1. NaLa3Fe2O9 [P3c1]: r²SCAN+U (remark: the magnetic order is undecided) largest local moment 3.60 Bohr magnetons, saturation magnetization 0.00 T, magnetic energy difference ΔE = E$_{other}$ − E$_{FM}$ (lowest-energy other order) -1 meV per magnetic atom
2. CaCo$_{2}$RhB$_{2}$ [Cmmm]: DFT (r2SCAN) largest local moment 0.48 Bohr magnetons, saturation magnetization 0.00 T, modulus of the electron spin polarization P(E$_{F}$) 0.0 %, magnetic energy difference ΔE = E$_{other}$ − E$_{FM}$ (lowest-energy other order) -9 meV per magnetic atom
3. Th3P4-type Ce$_{3}$S$_{4}$: DFT (PBE) largest local moment 1.06 Bohr magnetons, saturation magnetization 0.29 T, modulus of the electron spin polarization P(E$_{F}$) 96 %, magnetic energy difference ΔE = E$_{other}$ − E$_{FM}$ (lowest-energy other order) 33 meV per magnetic atom
4. NiMnVO$_{5}$ [C2/c]: PBE+U (remark: the magnetic order is undecided) largest local moment 3.48 Bohr magnetons, saturation magnetization 0.47 T, magnetic energy difference ΔE = E$_{other}$ − E$_{FM}$ (lowest-energy other order) -2 meV per magnetic atom
5. Li$_{5}$Fe$_{4}$O$_{9}$ [C2/m]: r²SCAN+U largest local moment 3.92 Bohr magnetons, saturation magnetization 0.07 T, magnetic energy difference ΔE = E$_{other}$ − E$_{FM}$ (lowest-energy other order) -114 meV per magnetic atom
6. Zr$_{3}$MnOs$_{2}$ [P4/mmm]: DFT (r2SCAN) (remark: the magnetic order is undecided) largest local moment 3.39 Bohr magnetons, saturation magnetization 0.23 T, modulus of the electron spin polarization P(E$_{F}$) 26 %, magnetic energy difference ΔE = E$_{other}$ − E$_{FM}$ (lowest-energy other order) 2 meV per magnetic atom
7. CuPdF6 [P-1]: DFT (r2SCAN) largest local moment 0.80 Bohr magnetons, saturation magnetization 0.12 T, magnetic energy difference ΔE = E$_{other}$ − E$_{FM}$ (lowest-energy other order) 3 meV per magnetic atom
8. ThMn$_{2}$GaGe [P4/nmm]: DFT (r2SCAN) largest local moment 3.66 Bohr magnetons, saturation magnetization 0.00 T, modulus of the electron spin polarization P(E$_{F}$) 0.0 %, magnetic energy difference ΔE = E$_{other}$ − E$_{FM}$ (lowest-energy other order) -69 meV per magnetic atom
9. Hf3Ni2Be7 [R-3m]: DFT (r2SCAN) largest local moment 0.39 Bohr magnetons, saturation magnetization 0.16 T, modulus of the electron spin polarization P(E$_{F}$) 20 %, magnetic energy difference ΔE = E$_{other}$ − E$_{FM}$ (lowest-energy other order) 10 meV per magnetic atom
10. TlCrMo$_{2}$O$_{8}$ [P$\bar{3}$]: DFT (r2SCAN) largest local moment 2.33 Bohr magnetons, saturation magnetization 0.00 T, magnetic energy difference ΔE = E$_{other}$ − E$_{FM}$ (lowest-energy other order) -1 meV per magnetic atom
11. BiCrTeO$_{6}$ [P312]: DFT (r2SCAN) largest local moment 2.39 Bohr magnetons, saturation magnetization 0.00 T, magnetic energy difference ΔE = E$_{other}$ − E$_{FM}$ (lowest-energy other order) -9 meV per magnetic atom
12. KMn$_{2}$O$_{4}$ [C2/m]: DFT (PBE) largest local moment 2.65 Bohr magnetons, saturation magnetization 0.04 T, modulus of the electron spin polarization P(E$_{F}$) 16 %, magnetic energy difference ΔE = E$_{other}$ − E$_{FM}$ (lowest-energy other order) -14 meV per magnetic atom
13. Ca$_{3}$Fe$_{2}$O$_{5}$I$_{2}$ [I4/mmm]: DFT (r2SCAN) largest local moment 3.59 Bohr magnetons, saturation magnetization 0.00 T, magnetic energy difference ΔE = E$_{other}$ − E$_{FM}$ (lowest-energy other order) -369 meV per magnetic atom
14. Mn$_{2}$Zn$_{4}$As$_{2}$Te$_{3}$ [I$\bar{4}$m2]: r²SCAN+rVV10 largest local moment 4.00 Bohr magnetons, saturation magnetization 0.00 T, magnetic energy difference ΔE = E$_{other}$ − E$_{FM}$ (lowest-energy other order) -431 meV per magnetic atom
15. Fe$_{4}$Pt$_{9}$Au$_{3}$ [Pm$\bar{3}$m]: DFT (r2SCAN) largest local moment 3.57 Bohr magnetons, saturation magnetization 0.00 T, modulus of the electron spin polarization P(E$_{F}$) 0.0 %, magnetic energy difference ΔE = E$_{other}$ − E$_{FM}$ (lowest-energy other order) -91.2 meV per magnetic atom
16. FeF$_{3}$ [P6$_{3}$/mcm]: r²SCAN+U (remark: the magnetic order is undecided) largest local moment 4.09 Bohr magnetons, saturation magnetization 1.03 T, magnetic energy difference ΔE = E$_{other}$ − E$_{FM}$ (lowest-energy other order) 0.0 meV per magnetic atom [measured: FeF3 (Fd-3m): ordered moment 3.32 μB (for Fe, by neutron scattering); FeF3 (R-3c): saturation magnetisation 0.004 T (300 K, weak net moment of antiferromagnet)]
17. KFeSe$_{2}$ [I$\bar{4}$2d]: r²SCAN+rVV10 largest local moment 3.45 Bohr magnetons, saturation magnetization 0.00 T, magnetic energy difference ΔE = E$_{other}$ − E$_{FM}$ (lowest-energy other order) -446 meV per magnetic atom [measured: KFeSe2 (C2/c): ordered moment 3 μB (for Fe, moment perpendicular to chain)]
18. IrF$_{5}$ [Cmcm]: DFT (PBE) largest local moment 0.82 Bohr magnetons, saturation magnetization 0.00 T, magnetic energy difference ΔE = E$_{other}$ − E$_{FM}$ (lowest-energy other order) -12 meV per magnetic atom
19. Rb2AgFeCl6 [C2/m]: r²SCAN+U+rVV10 largest local moment 4.00 Bohr magnetons, saturation magnetization 0.00 T, magnetic energy difference ΔE = E$_{other}$ − E$_{FM}$ (lowest-energy other order) -51 meV per magnetic atom
20. NaFe$_{2}$Cl$_{7}$ [P2$_{1}$]: DFT (PBE) largest local moment 3.57 Bohr magnetons, saturation magnetization 0.00 T, magnetic energy difference ΔE = E$_{other}$ − E$_{FM}$ (lowest-energy other order) -63 meV per magnetic atom
21. LiCr$_{2}$VO$_{6}$ [R3]: DFT (PBE) largest local moment 2.13 Bohr magnetons, saturation magnetization 0.00 T, magnetic energy difference ΔE = E$_{other}$ − E$_{FM}$ (lowest-energy other order) -10 meV per magnetic atom
22. CdMn$_{2}$Te$_{4}$ [Imma]: DFT (r2SCAN) largest local moment 4.21 Bohr magnetons, saturation magnetization 0.45 T, modulus of the electron spin polarization P(E$_{F}$) 100 %, magnetic energy difference ΔE = E$_{other}$ − E$_{FM}$ (lowest-energy other order) 64 meV per magnetic atom
23. RbVP2S7 [C2]: DFT (r2SCAN) largest local moment 1.70 Bohr magnetons, saturation magnetization 0.00 T, magnetic energy difference ΔE = E$_{other}$ − E$_{FM}$ (lowest-energy other order) -3 meV per magnetic atom
24. Sr4Ni3O9 [P-6]: DFT (r2SCAN) largest local moment 1.58 Bohr magnetons, saturation magnetization 0.00 T, magnetic energy difference ΔE = E$_{other}$ − E$_{FM}$ (lowest-energy other order) -1.8 meV per magnetic atom